Zn4InPbSi2As8 (Amm2) by GAM → density of states within about 0.4 eV of the Fermi level 0.363 states/eV per atom
CsPbBr3 (P4/mbm), +2.4% biaxial strain in the (001) plane by DFT (r2SCAN) → volume 42 Å³ per atom [measured: unstrained CsPbBr3 (Pnma): volume 39.66 Å³/atom (293 K, diffraction)]
mercury thallium aluminum chloride (Hg2TlAlCl4) (Cm) by PET-OMat-S (machine-learned potential) (remark: doubtful: it relaxed to a cell whose proportions differ from the given one's by over 8%) → volume 38 Å³ per atom
TiAuAg (I4mm), on the lattice of ScAuAg by hybrid DFT (HSE06) → density of states within about 0.2 eV of the Fermi level 0.348 states/eV per atom, spin polarisation near the Fermi level 10.23 %, largest spin moment on one atom 0.950 μB
Ca2FePtO6 (R-3) by SevenNet-0 (machine-learned potential) → volume 12 Å³ per atom
PdAu6Sn (I4/mmm) by DFT (PBEsol) (remark: without LO-TO splitting) → top optical phonon 151 cm⁻¹
C2H4O2SSe (Pc), at 6 GPa by r2SCAN+rVV10+SOC → hole mass (harmonic mean over directions) 1.125 m_e
calcium scandium oxide (Ca3Sc4O9) (R3) by DFT (PBEsol) → volume 13 Å³ per atom